monoclinic In2NiAgAu2 [C2] ((010) plane strained biaxially by +2%) was studied in PET-OMat-S (machine-learned potential), where its lowest zone-center optical phonon frequency (negative if imaginary) equals 31.78 1/cm.
Within r2SCAN+SOC, W [P6/mmm] is found to have a density of states N(E) averaged over approximately E_F ± 0.2 eV of 1.133 states/eV per atom.
orthorhombic Pb3SnS3Se [Pmmm] was studied in HSE06, where its calculated min. direct gap equals 0.157 eV.
Within r2SCAN, cubic CuInLa2 [Fm-3m] is found to have an enthalpy of formation of -0.32 eV/atom.
Hf2ZrN2 [R-3m] was studied in optB86b-vdW, where its atomic volume equals 14.0 Å³ per atom.
Within PBEsol, Cd5S3Se2 [R-3m] is found to have an enthalpy of formation of -0.52 eV/atom.
Within HSEsol, wurtzite ZnTe is found to have a calculated min. direct gap of 2.134 eV. In the lab, ZnTe (P63mc) shows a band gap of 2.3 eV (nanostructure, micro-photoluminescence of single nanowires at room temperature).
Within r2SCAN, tetragonal NiZr2As4 [P-4m2] (remark: without LO-TO splitting) is found to have a top zone-centre optical mode of 301 1/cm.
Within GAM, tetragonal Pb2Ba2P2O [I4/mmm] (remark: without LO-TO splitting) is found to have a top zone-centre optical mode of 189 1/cm.
Within r2SCAN, orthorhombic GaAgSSe [I2_12_12_1] is found to have a theoretical density of 5.191 g/cm³, an average nearest-neighbor distance ⟨d_NN⟩ of 2.389 Å, an a-axis length of 5.765 Å, a b of 5.986 Å, a c-axis lattice parameter of 10.70 Å and an average distance from the Ga site to its 4 nearest neighbors of 2.354 Å.
Within PBEsol, tetragonal AlGa2P3 [I-4m2] is found to have an atomic volume of 20.2 Å³ per atom.
Within revM11, monoclinic RhAlLi2O4 [P2/m] is found to have a calculated min. direct gap of 9.933 eV.